First-principles data

According to hybrid DFT (HSE06), LuInSe2 (lutetium indium selenide) (R3m, #160) has a ρ_calc of 6.656 g cm⁻³, a mean nearest-neighbour distance of 2.935 Å, an a of 4.051 Å, a lattice parameter c of 23.58 Å and an average nearest-neighbor distance at the 6-coordinate Lu site of 2.825 Å.
According to DFT (r2SCAN), ScLuCS (R3m, #160) has a ρ_calc of 6.730 g cm⁻³, a mean nearest-neighbour distance of 2.456 Å, an a of 3.529 Å, a lattice parameter c of 18.12 Å and an average nearest-neighbor distance at the 6-coordinate Lu site of 2.572 Å.
At the DFT (r2SCAN) level, Zr3HfGeSi (C2, #5) shows a ρ_calc of 7.844 g cm⁻³, a mean nearest-neighbour distance of 2.775 Å, an a of 5.323 Å, a b-axis lattice constant of 9.400 Å, a lattice parameter c of 5.382 Å and a conventional unit cell angle β of 119.6 °.
According to DFT (r2SCAN), Hf6NiAl2 (P-62m) has a ρ_calc of 11.22 g cm⁻³, a mean nearest-neighbour distance of 2.763 Å, an a of 7.810 Å, a lattice parameter c of 3.316 Å and an average nearest-neighbor distance at the 9-coordinate Al site of 2.925 Å.
According to DFT (r2SCAN), Cs2RhF5 (cesium rhodium fluoride) (P4/mmm, #123) has a ρ_calc of 4.402 g cm⁻³, a mean nearest-neighbour distance of 2.264 Å, an a of 6.583 Å, a lattice parameter c of 4.037 Å and a mean bond length at the Cs site for 10-fold coordination of 3.139 Å.
At the DFT (r2SCAN) level, KAs4O6Br (P6/mmm, #191) shows a ρ_calc of 3.941 g cm⁻³, a mean nearest-neighbour distance of 2.065 Å, an a of 5.272 Å, a lattice parameter c of 9.009 Å and an average nearest-neighbor distance at the 24-coordinate Br site of 3.729 Å. In experiments on it, a = 5.257, c = 8.955 Å (X-ray diffraction).
At the rVV10 level, chlorine trifluoride (Cmc21, #36) shows a ρ_calc of 2.607 g cm⁻³, a mean nearest-neighbour distance of 1.738 Å, an a of 5.316 Å, a b-axis lattice constant of 7.292 Å, a lattice parameter c of 6.075 Å and an average nearest-neighbor distance at the 2-coordinate Cl site of 1.696 Å. When ClF3 (solid, Pnma) is measured, the density is 2.53 g/cm³ (153 K).
At the DFT (r2SCAN) level, Zn4MgS3Se2 (R3m, #160) shows a ρ_calc of 4.186 g cm⁻³, a mean nearest-neighbour distance of 2.380 Å, an a of 3.917 Å, a lattice parameter c of 48.35 Å and an average nearest-neighbor distance at the 4-coordinate Mg site of 2.478 Å.